Simulation summary

Within HSE06@PBE, B2NP (space group P-4m2, No. 115) (+1.6% biaxial strain in the (001) plane) is found to have a calculated Eg^dir of 1.298 eV.
Ga2MgN4Si (space group Pmm2, No. 25) was studied in mBJ, where its calculated Eg^dir equals 2.766 eV.
scandium indium gallium nitride (Sc3InGa2N6) (space group P3m1, No. 156) was studied in HISS, where its calculated Eg^dir equals 2.679 eV.
YVO4 (space group I41/amd) (-4.5% biaxial strain in the (001) plane) was studied in DD-r2SCANH, where its calculated Eg^dir equals 5.454 eV. As measured, unstrained YVO4 (zircon, I41/amd) has a band gap of 3.8 eV (single crystal, optical absorption and reflectance).
wurtzite BeS (space group P63mc, No. 186) (-1% biaxial strain in the (0001) plane) was studied in DD-RSH-CAM, where its calculated Eg^dir equals 6.855 eV.
Ga4In2P3Sb3 (space group P3m1, No. 156) was studied in HSE06 hybrid DFT, where its calculated Eg^dir equals 0.267 eV.
Within DD-RSH-CAM, anatase O2Ti (+1.6% uniaxial strain along [001], other dimensions held) is found to have a calculated Eg^dir of 5.026 eV. Experiment gives unstrained O2Ti (anatase, I41/amd) a smallest direct gap of 3.5 eV.
ordered Ga0.25Al0.75Sb0.25As0.75 (space group R3m, No. 160) was studied in evGW0@PBEsol, where its calculated Eg^dir equals 1.538 eV.
Within HSE03, As2B3Sb (space group I-4m2, No. 119) (+6.75% shear strain between [001] and [110]) is found to have a calculated Eg^dir of 1.175 eV.
Within HSE06 hybrid DFT, gallium aluminum nitride (GaAl2N3) (space group P-3m1, No. 164) (at 12 GPa) is found to have a calculated Eg^dir of 5.987 eV. Experiment gives GaAl2N3 (alloy, P63mc) a band gap of 4.87 eV (film, optical transmittance and reflectance).
Within BLYP, rubidium cesium zinc oxide (RbCsZnO2) (space group I4mm, No. 107) is found to have a calculated Eg^dir of 1.950 eV.
ordered Mg0.5Cd0.5O (space group R3m, No. 160) (+1.2% biaxial strain in the (0001) plane) was studied in B1WC, where its calculated Eg^dir equals 1.991 eV.
rubidium silver thorium oxide (Rb2Ag2ThO4) (space group C2/m, No. 12) (on the lattice of Rb2Na2ThO4) was studied in DD-r2SCANH, where its calculated Eg^dir equals 3.633 eV.
Within TASK, GeHfO8Ti2 (space group Cmmm, No. 65) is found to have a calculated Eg^dir of 2.735 eV.
zinc blende SZn (-2% biaxial strain in the (110) plane) was studied in AM05, where its calculated Eg^dir equals 2.144 eV. In the lab, unstrained SZn (zinc blende, F-43m) shows a band gap of 3.68 eV (direct, bulk).
Within SOGGA11, CdHg4STe4 (space group Imm2) is found to have a calculated Eg^dir of 0.255 eV.
Mg2In3AlO8 (space group R-3m) was studied in WC, where its calculated Eg^dir equals 2.116 eV.
Within HSE06 hybrid DFT, Cd3PbTe4 (space group Pmm2) (on the lattice of Cd3HgTe4) is found to have a calculated Eg^dir of 2.179 eV.
Within HSE06 hybrid DFT, gallium carbide (Ga4C3) (space group R-3m, No. 166) is found to have a calculated Eg^dir of 2.133 eV.
Within HSE06+D3, F (space group P63/m, No. 176) (remark: doubtful: two programs disagree under rVV10) is found to have a calculated Eg^dir of 6.721 eV.
Within HISS, As6BGa3In2 (space group Pmm2, No. 25) is found to have a calculated Eg^dir of 1.043 eV.
GeN2OSi (space group Cm, No. 8) (+0.5% biaxial strain in the (001) plane) was studied in HSE06 hybrid DFT, where its calculated Eg^dir equals 5.523 eV.
AsK2O8PSr2 (space group Amm2, No. 38) was studied in HSE06 hybrid DFT, where its calculated Eg^dir equals 5.878 eV.
B1 BaO was studied in HSE06 hybrid DFT, where its calculated Eg^dir equals 3.280 eV. In experiments on BaO (Fm-3m), the smallest direct gap is 3.98 eV (NaCl type, single crystal, 2 K, direct gap at X point).
Within vdW-DF3-opt2, Cl4I2Na2Te (space group I4/m, No. 87) is found to have a calculated Eg^dir of 1.247 eV.
Within GW (G0W0 from PBEsol), Ba2CaWO6 (space group Fm-3m) is found to have a calculated Eg^dir of 4.483 eV. Experiment gives Ba2CaWO6 (I4/m) an optical gap of 3.6 eV (at room temperature, from the onset of optical absorption).
Within r2SCAN meta-GGA, ordered ZnS0.5Se0.5 (space group I-42d, No. 122) (-0.5% biaxial strain in the (110) plane) is found to have a calculated Eg^dir of 2.258 eV.
Within r2SCANh+SOC, O6PtSrTe (space group P312, No. 149) (-3% biaxial strain in the (0001) plane) is found to have a calculated Eg^dir of 3.925 eV.
ordered AgInSe1.5Te0.5 (space group C2, No. 5) was studied in HISS, where its calculated Eg^dir equals 1.271 eV.
Within evGW0@r2SCAN, Cu2GeMgSe4 (space group I-42m, No. 121) (-1.5% uniaxial strain along [001]) is found to have a calculated Eg^dir of 0.972 eV.
Be3HgS3Se (space group R3m, No. 160) was studied in TASK, where its calculated Eg^dir equals 2.118 eV.
ordered Cd0.4Hg0.4Zn0.2Se (space group R3m, No. 160) (+2.4% biaxial strain in the (10-10) plane, other dimensions held) was studied in r2SCAN0 (remark: doubtful: the step to a band edge, which was taken from another method's bands, may not hold here), where its calculated Eg^dir equals 1.295 eV.